Within M11-L, CdHgZn$_2$Te$_4$ (space group P$\bar{4}$m2, #115) is found to have an effective mass of electrons of 0.16 m0.
Within HSE06, Sc$_3$Ru$_2$Ni (space group P4/mmm, #123) is found to have a volume of 16.1 A^3/atom.
Within LDA, Ta3Ni (space group Pm-3n) is found to have a near-Fermi-level density of states (DOS, window half-width ≈ 0.2 eV) of 0.974 states/eV per atom.
Within rSCAN, YSc$_2$ (space group R$\bar{3}$m, #166) is found to have an E$_{form}$ of 0.05 eV atom⁻¹.
Within LDA, Pb$_2$ZrTiO$_6$ (PZT 50/50) (space group Cm, #8) ((010) biaxial strain, ε = -1.5%) is found to have a volume of 12.9 A^3/atom.
K$_2$TaNbO$_6$ (space group Imm2, #44) ((010) biaxial strain, ε = +2%) was studied in DD-r2SCANH+SOC, where its theoretical lowest direct band-gap energy E$_{dir}$ equals 4.550 eV.
CsNaO (space group P4/nmm, #129) was studied in evGW0@PBEsol, where its theoretical lowest direct band-gap energy E$_{dir}$ equals 2.936 eV.
SrPdAlSi$_2$ (space group I$\bar{4}$m2, #119) was studied in r2SCAN, where its near-Fermi-level density of states (DOS, window half-width ≈ 0.2 eV) equals 0.231 states/eV per atom, its direction-averaged Drude plasma frequency equals 4.436 eV, its ω$_p$ (basal plane) equals 4.770 eV, its ħω_p,c equals 3.677 eV, its bulk resistivity × MFP, directional mean equals 19.63 10⁻¹⁶ Ω m² and its (ρλ)_ab equals 17.59 10⁻¹⁶ Ω m².
Experiment gives BiS2 (monoclinic high-pressure phase, C2/m) a band gap of 1.1 eV (powder, UV-Vis-NIR spectroscopy). BiS$_2$ (bismuth disulfide) (space group P2$_1$, #4) was studied in TASK, where its theoretical VBM–CBM gap equals 1.70 eV.
Within BLYP+D3(BJ), BeCd$_3$S$_4$ (space group P$\bar{4}$3m, #215) ((001) biaxial strain, ε = +1%) is found to have a strain-induced change in total energy of 0.879 meV/atom and a half-trace of the in-plane stress tensor (compression negative) of 0.640 GPa.
Within r2SCAN, ordered Cd$_{0.8}$Hg$_{0.2}$S (space group I$\bar{4}$m2, #119) is found to have a hole effective mass (harmonic mean over directions) of 0.330 m0.
InGa$_2$Al$_3$As$_6$ (space group P3m1, #156) was studied in DD-RSH-CAM, where its theoretical lowest direct band-gap energy E$_{dir}$ equals 1.473 eV.
Within HSE06, Cd$_2$Hg$_2$ZnS$_5$ (space group I$\bar{4}$m2, #119) ((001) biaxial strain, ε = -1.5%) is found to have a theoretical lowest direct band-gap energy E$_{dir}$ of 1.464 eV, a strain-induced change in total energy of 1.987 meV/atom and a half-trace of the in-plane stress tensor (compression negative) of -0.876 GPa.
Within PBEsol+D3(BJ), Cs$_2$Sr$_2$PAs (space group P4mm, #99) (remark: doubtful) is found to have a hole effective mass (harmonic mean over directions) of 1.040 m0.
RbKSe (space group P4$_2$/mmc, #131) was studied in PBEsol, where its volume equals 39.6 A^3/atom.
Within BEEF-vdW, BeCu$_2$BrCl$_3$ (space group Cm, #8) is found to have an E$_{form}$ of -0.89 eV atom⁻¹.
BaIrSnO$_6$ (space group P312, #149) was studied in HSEsol (remark: not the ground state), where its lowest optical-branch frequency at the BZ center (negative for an imaginary mode) equals 90.50 1/cm.
Within M06-SX, Al2LaZn3 (space group P6/mmm) is found to have a near-Fermi-level density of states (DOS, window half-width ≈ 0.2 eV) of 0.327 states/eV per atom.
Within r2SCAN, Ni$_2$In$_3$ (space group P$\bar{3}$m1, #164) is found to have a phonon-limited basal-plane resistivity at 300 K of 6.373 uOhm cm, a phonon-limited electrical resistivity ρ$_c$ at 300 K of 9.444 uOhm cm, a λ$_{ep}$ of 0.158 and an electronic mean free path at T = 300 K of 21.94 nm.
Within PBEsol, Ag10PtAu (space group Fmmm) (-1.5% biaxial strain in the (100) plane) is found to have a near-Fermi-level density of states (DOS, window half-width ≈ 0.4 eV) of 0.271 states/eV per atom, a strain-induced change in total energy of 4.300 meV/atom and a half-trace of the in-plane stress tensor (compression negative) of -2.860 GPa.
Within LDA, Li2GaAlO4 (space group I-4) is found to have a G$_{VRH}$ of 50.88 GPa, a modulus of elasticity (Hill average) of 131.5 GPa, an elastic constant C$_{11}$ of 133.2 GPa, an elastic constant C$_{12}$ of 77.59 GPa and an elastic constant C$_{13}$ of 96.44 GPa.
LiCdSeCl (space group R3m, #160) (in the unit cell of LiMgSeCl) was studied in r2SCAN, where its mean nearest-neighbor separation equals 2.478 Å and its avg. NN distance at the Cd site (4 neighbors) equals 2.562 Å.
Ta$_3$WCo$_2$ (space group Fmm2, #42) ((001) biaxial strain, ε = -1.5%) was studied in MACE-MPA-0 (machine-learned potential), where its strain-induced change in total energy equals 6.562 meV/atom and its half-trace of the in-plane stress tensor (compression negative) equals -4.700 GPa.
SrRu2Si2 (space group I4/mmm) was studied in r2SCAN, where its electron-phonon resistivity at 300 K equals 27.3 uOhm cm.
Within evGW0@r2SCAN, K2ZnZrS4 (space group P2/m) is found to have a theoretical VBM–CBM gap of 2.30 eV.
NaAgTe (space group F-43m) was studied in PBEsol, where its lowest optical-branch frequency at the BZ center (negative for an imaginary mode) equals 74.34 1/cm.
Within LDA, InHCl (space group I4/mmm, #139) (at 2 GPa) is found to have a lowest optical-branch frequency at the BZ center (negative for an imaginary mode) of 37.39 1/cm.
AuSeCl (space group P$\bar{1}$, #2) was studied in optB86b-vdW, where its effective mass of electrons equals 0.29 m0.
Within LAK, zinc-blende Sn$_{0.5}$Si$_{0.5}$ is found to have a volume of 28.4 A^3/atom.
Within HSEsol, Nb6BiSb (space group Pm-3) is found to have a near-Fermi-level density of states (DOS, window half-width ≈ 0.4 eV) of 0.344 states/eV per atom.
VGa (space group Cmcm, #63) was studied in HSE06, where its volume equals 13.9 A^3/atom.
Within r2SCAN, CsTlGeCl$_5$Br (space group Imm2, #44) (remark: without LO-TO splitting) is found to have a top zone-centre optical mode of 300 1/cm.